First-principles data

formula  space group  theory  volume [Å³/atom]  measured
La5RuSn2  Pbam  r2SCAN meta-GGA  32  -
SrAgBrCl2  P21/m  r²SCAN+rVV10  29  -
YHfZn17  R3m  r2SCAN meta-GGA  15  -
ScCo6Si6  P6/mmm  r2SCAN meta-GGA  12  -
CsRbPtF6  P-31c  r2SCAN meta-GGA  21  -
Ba3Sr4  C2/m  r2SCAN meta-GGA  61  -
Sc9Al3O2  P-3m1  r2SCAN meta-GGA  18  -
Sc2Mn4Zn3C3  C2/c  r2SCAN meta-GGA  12  -
La7In  Fm-3m  r2SCAN meta-GGA  34  -
Sc8AlC4  I4/m  r2SCAN meta-GGA  17  -
MnFe2Co3  P4/mmm  r2SCAN meta-GGA  12  -
CuAlSnSe4  I-4  r²SCAN+rVV10  25  -
Pu(PO4)F  Pnma  r²SCAN+U  14  -
Cs3Ag2CaBr9  P-3m1  r²SCAN+rVV10  33  -
C8H7N3O3  Cc  r²SCAN+rVV10  10  volume = 10.13 Å³/atom (120 K, diffraction)
SrAcCu2F8  I-4  r2SCAN meta-GGA  15  -
Na2AlF5  Cmcm  r2SCAN meta-GGA  14  -
Sr3Au2Al3  Cmcm  r2SCAN meta-GGA  27  -
EuZn11  I41/amd  r2SCAN meta-GGA  16  -
Mg14GaBi  P-6m2  r2SCAN meta-GGA  22  -
SrPtCuAl5  Imm2  r2SCAN meta-GGA  18  -
KRh2In9  P6/mmm  r2SCAN meta-GGA  25  -
Ca2Cd2Sb3  C2/m  r²SCAN+rVV10  28  -
CsRu(NH3)6(ClO4)2Cl2  R-3  r²SCAN+rVV10  11  -
La2Pd3Ge  Fmmm  r2SCAN meta-GGA  23  -
Sc3Fe4P4  Immm  r2SCAN meta-GGA  14  -
KCdMnCl5  C2/c  r²SCAN+U+rVV10  27  -
Sc3Ni5Ga6  Pmmn  r2SCAN meta-GGA  15  -
YbAuSb  P63mc  r2SCAN meta-GGA  24  volume = 23.99 Å³/atom (diffraction)
Ti4VRu5  P4/mmm  r2SCAN meta-GGA  14  -
Ba17Sr12  R3m  r2SCAN meta-GGA  65  -
Ni2Nb9S6  P-62m  r2SCAN meta-GGA  18  -